DFT results

Cr5Ge3 (space group I4/mcm), no spin by r²SCAN -> cell volume per atom 12.4 A^3/atom
La3ThN4 (space group R3m) by r²SCAN -> cell volume per atom 18.3 A^3/atom
half-Heusler TiNiSb by r²SCAN -> cell volume per atom 17.2 A^3/atom [experimental value: volume 16.87 Å³/atom (diffraction)]
chalcopyrite NaPN2 (space group I-42d) by r²SCAN -> cell volume per atom 10.7 A^3/atom [experimental value: volume 10.78 Å³/atom (diffraction)]
BaSrCaF6 (space group P3m1) by r²SCAN -> cell volume per atom 16.4 A^3/atom
tetragonal NpNBr (space group P4/nmm) by r²SCAN -> cell volume per atom 21.4 A^3/atom
hexagonal Lu<sub>2</sub>Ni<sub>2</sub>I (space group P6<sub>3</sub>/mmc) by r²SCAN -> cell volume per atom 22.2 A^3/atom
orthorhombic LaNiGaGe (space group Cmcm) by LDA -> cell volume per atom 18.4 A^3/atom
tetragonal Mg<sub>10</sub>Pd<sub>9</sub>Au<sub>2</sub> (space group I4/mmm) by r²SCAN -> cell volume per atom 15.9 A^3/atom
beta-CsBiS<sub>2</sub> by r2SCAN+rVV10 -> cell volume per atom 33.2 A^3/atom
LaThTc4 (space group P-3m1) by PBE -> cell volume per atom 19.6 A^3/atom
Cs2Pd3Hg4Pb (space group R-3m) by r²SCAN -> cell volume per atom 29.5 A^3/atom
tetragonal Zr<sub>2</sub>Ga (space group I4/mcm) by r²SCAN -> cell volume per atom 20.3 A^3/atom [experimental value: volume 20.39 Å³/atom (diffraction)]
Er2ScNi2 (space group I4/mmm) by r²SCAN -> cell volume per atom 19.8 A^3/atom
tetragonal ThCo<sub>2</sub>GeAs (space group I4mm) by r²SCAN -> cell volume per atom 16.6 A^3/atom
monoclinic BaUO<sub>4</sub> (space group P2<sub>1</sub>/c) by r2SCAN+rVV10 -> cell volume per atom 16.3 A^3/atom
PbFCl-type CaHBr by r²SCAN -> cell volume per atom 20.2 A^3/atom [experimental value: volume 19.62 Å³/atom (diffraction)]
AcRuGe (space group I41md) by r²SCAN -> cell volume per atom 24.0 A^3/atom
Ca2Ir5B2As (space group P4/mbm) by r²SCAN -> cell volume per atom 14.1 A^3/atom
tetragonal Pd<sub>2</sub>CuAg<sub>5</sub> (space group I4mm), spin-paired calculation by r²SCAN -> cell volume per atom 15.9 A^3/atom
rhombohedral Na<sub>3</sub>Sc<sub>2</sub>(PO<sub>4</sub>)<sub>3</sub> (space group R32) by r²SCAN -> cell volume per atom 13.4 A^3/atom [experimental value: Na3Sc2(PO4)3 (Cc): volume 13.03 Å³/atom (diffraction)]
monoclinic Ca<sub>3</sub>Cu<sub>7</sub>Al<sub>2</sub> (space group C2/m), spin-paired calculation by r²SCAN -> cell volume per atom 16.6 A^3/atom
cubic Sr<sub>3</sub>NPo (space group Pm-3m) by r2SCAN+rVV10 -> cell volume per atom 28.7 A^3/atom
tetragonal YBi<sub>2</sub>O<sub>4</sub>Cl (space group P4/mmm) by r2SCAN+D4 -> cell volume per atom 16.5 A^3/atom [experimental value: volume 16.46 Å³/atom (diffraction)]
rhombohedral CaGe<sub>2</sub>P<sub>2</sub> (space group R-3m) by r2SCAN+rVV10 -> cell volume per atom 20.4 A^3/atom
rhombohedral SrMo<sub>2</sub>N<sub>3</sub> (space group R3m) by r2SCAN+rVV10 -> cell volume per atom 11.5 A^3/atom
BaLaPt2 (space group Pmmn) by r²SCAN -> cell volume per atom 27.5 A^3/atom
tetragonal RbPd<sub>2</sub>P<sub>2</sub> (space group I4/mmm) by PBE -> cell volume per atom 23.4 A^3/atom
RhCu2Be2 (space group I4/mmm) by r²SCAN -> cell volume per atom 10.4 A^3/atom
RbLiSc2O4 (space group R3m) by r²SCAN -> cell volume per atom 12.8 A^3/atom
BaLu4In5 (space group P4/mmm) by PBE -> cell volume per atom 27.6 A^3/atom
orthorhombic Ba(BrO<sub>3</sub>)Br (space group Pnma) by r²SCAN -> cell volume per atom 20.6 A^3/atom